With HSE, we obtain for WSrBa2O6 (R-3, no. 148) a calculated least direct gap of 4.51 eV, a density of 6.76 g/cm³ and an energy above competing phases of -36 meV/atom. Calculations on Ag2Sr5O8 (I4/mmm, no. 139) with HSE yield a calculated least direct gap of 2.33 eV and a calculated band gap with spin-orbit coupling of 2.31 eV. Calculations on AuSiP (R3m, no. 160) with HSE yield a calculated least direct gap of 1.65 eV and a calculated band gap with spin-orbit coupling of 1.34 eV. Calculations on CaAs2P (P-1) with HSE yield a calculated least direct gap of 0.26 eV and a calculated band gap with spin-orbit coupling of 0.26 eV. With HSE, we obtain for Rb2ZnGeSe4 (I-42m) a calculated least direct gap of 3.06 eV and a calculated band gap with spin-orbit coupling of 2.58 eV. With HSE, we obtain for HfPbO3 (I4/m, no. 87) a calculated least direct gap of 3.42 eV. In the lab, HfPbO3 (perovskite, Pbam) shows a band gap of 3.4 eV (optical measurement). With HSE, we obtain for HgBiCsTe3 (Cmcm, no. 63) a calculated least direct gap of 1.15 eV and a calculated band gap with spin-orbit coupling of 0.44 eV. With HSE, we obtain for Bi3ScBa3 (Cmce, no. 64) a calculated least direct gap of 1.24 eV and a calculated band gap with spin-orbit coupling of 0.92 eV.